Calculated properties

Q: What does r2SCAN, from the Fermi surface give for Pd$_4$Au (I4/m)?
A: The mean plasma energy ħω_p is 5.14 eV.

Task: estimate the r2SCAN result for ThMo2Si2C (P4/mmm).
Answer: crystallographic density D$_x$ 8.51 g/cc, energy relative to the most stable decomposition products -49 meV per atom, atomization energy per atom 6.24 eV per atom and density of states at the Fermi level 0.41 per eV per atom

Task: estimate the Meep, on r2SCAN+rVV10 result for beta-cobalt aluminide.
Answer: WGP extinction ratio at 193 nm 29.4 dB and WGP transmittance at 193 nm 27 %

Task: estimate the HSE06 result for Mg2Nb2O7 (C2/m).
Answer: theoretical E$_{gap}$ 4.98 eV

Q: What does r2SCAN give for LaNi2Sn2 (I4/mmm)?
A: The net spin moment is 0.00 μB/atom.

Task: estimate the r2SCAN result for monoclinic Cr$_3$Se$_4$(100).
Answer: work function Φ 5.50 eV

Task: estimate the DD-r2SCANH with spin-orbit coupling result for Ag$_2$Ta$_4$O$_{11}$ (R$\bar{3}$c).
Answer: theoretical E$_{gap}$ 4.56 eV
As measured, it has a band gap of 3.9 eV (powder).

Task: estimate the r2SCAN result for ScZr$_5$N$_4$ (C2/m).
Answer: relative spread of the superconducting gap over the Fermi surface (r2SCAN, with any SOC correction) 50 %, intrinsic London penetration depth from r²SCAN, with any correction for spin-orbit coupling 76 nm, ξ$_{clean}$ (r²SCAN, incl. spin-orbit coupling correction, if any) 191 nm, electron–phonon coupling constant times mean square phonon energy (r2SCAN, including any spin–orbit correction) 615 meV² and ω$_{log}$ (r2SCAN, with any SOC correction) 25.7 meV

Task: estimate the HSE06 result for B3 beryllium sulfide (temperature: 300).
Answer: largest eigenvalue of the κ$_l$ tensor at 300 K (HSE06 + BTE) 168.62 W/m·K, κ$_L$,avg (300 K, isotopically pure, BTE, HSE06) 183.47 W/m·K, 4ph share of the total scattering rate of heat-carrying phonons at 300 K (HSE06 phonon BTE) 5.5 %, mean free path above which phonons carry half of the heat at 300 K (Boltzmann transport, HSE06) 213.1 nm, lattice thermal conductivity κ$_a$ at 300 K (Boltzmann transport, HSE06 hybrid functional) 168.62 W/m·K and b-axis lattice thermal conductivity at 300 K (HSE06, phonon BTE) 168.62 W/m·K

Q: What does G0W0 from r2SCAN, with spin-orbit coupling where it matters, averaged at 300 K, over all directions give for In3AlP4 (P-43m)?
A: The G₀W₀ mean hole effective mass m$_h$* is 0.681 m0.

Q: What does r2SCAN+rVV10 give for HfSiS (P4/nmm)?
A: The G is 102 GPa and the modulus of elasticity in tension is 248 GPa.

Q: What does r2SCAN give for elpasolite Cs$_2$NaTmCl$_6$?
A: The volume per atom is 30.4 Å³ per atom.